trigonal SrOs<sub>2</sub>O<sub>6</sub> (P-31m), (10-11) slab, 3.4 Å thick film
functional: r²SCAN+D3(BJ)
E<sub>vac</sub> − E<sub>VBM</sub>: 4.49 eV

monoclinic Ca<sub>2</sub>Pd<sub>6</sub>Ga (C2/m), Zn<sub>Pd</sub> (11-fold site), 1/24 substitution
functional: r2SCAN
lattice parameter along the a axis: 9.654 Å
cell parameter along the b axis: 5.669 Å
unit-cell edge length c: 6.128 Å
average nearest-neighbor distance at the doped site: 2.557 Å
volume change per atom: 0.008 %

cubic Hf<sub>4</sub>Zr<sub>4</sub>Ir<sub>4</sub>Co<sub>3</sub>Ni (P-43m)
functional: r²SCAN+rVV10
remark: not the ground state; doubtful: it includes the strain energy of another functional's geometry
E<sub>form</sub>: -0.69 eV per atom

orthorhombic TiTaNb<sub>6</sub> (Amm2)
functional: HSE06
N(E) within ~0.4 eV of E<sub>F</sub>: 1.068 states/eV per atom

cubic CsRbCdNiF<sub>6</sub> (F-43m)
functional: PBEsol
remark: not the ground state
aggregate compressional wave velocity V<sub>P</sub>: 4.624 km/s
transverse elastic wave velocity in the polycrystal: 2.453 km/s
Debye temperature from elastic constants: 327.7 K

8H-SiC (P6<sub>3</sub>mc), Ir<sub>Si</sub> (site 3 of 4), x_Ir = 12.5%
functional: PBEsol
calculated energy of the lowest unoccupied state relative to the highest occupied state: 0.000 eV

trigonal Pb<sub>3</sub>Se<sub>2</sub>Te (P-3m1), (11-20) slab, 4.4 Å thick film
functional: r2SCAN
E<sub>vac</sub> − E<sub>VBM</sub>: 4.97 eV

Mg3Gd (Fm-3m), (110) surface, 5.1 Å film
functional: PBEsol+U
remark: not the ground state; doubtful: it includes the strain energy of another functional's geometry
surface energy σ: 0.88 J/m²

Al5NAs4 (Cm), neutral F interstitial, 30-atom cell, from the pure elements
functional: PBEsol
defect formation enthalpy ΔH<sub>f</sub>: -3.64 eV

tetragonal Ba<sub>2</sub>Fe<sub>2</sub>OSe<sub>2</sub>F<sub>2</sub> (I4/mmm)
functional: r2SCAN
volume: 19.1 Å3/atom
observed: volume = 19.08 Å³/atom (293 K, diffraction)

monoclinic AgZn<sub>2</sub>GaSe<sub>4</sub> (Pm), Sn<sub>Ga</sub>, 1/4 substitution
functional: r²SCAN+D3(BJ)-ATM
substitutional energy: 1.20 eV

cubic MoO<sub>2</sub> (Fm-3m)
functional: mBJ
maximum spin magnetic moment on a single atom: 1.810 μB

CdCl2-type CoCl<sub>2</sub>, 2D sheet, layer count 2
functional: r²SCAN+rVV10
average nearest-neighbor distance ⟨d<sub>NN</sub>⟩: 2.427 Å
thickness excluding van der Waals radii: 8.412 Å
average spacing between neighboring layers: 5.752 Å

CaAg2Ga2 (P4/nmm), (100) surface, 6.4 Å film
functional: WC
remark: doubtful: it includes the strain energy of another functional's geometry
surface energy σ: 1.03 J/m²

HoCuAs2 (P4/nmm), (100) surface, 3.9 Å film
functional: PBEsol
surface energy σ: 1.07 J/m²

rhombohedral Ba<sub>2</sub>PtPdGa<sub>6</sub> (R-3m), (11-20) slab, 6.5 Å thick film
functional: r2SCAN
WF: 3.64 eV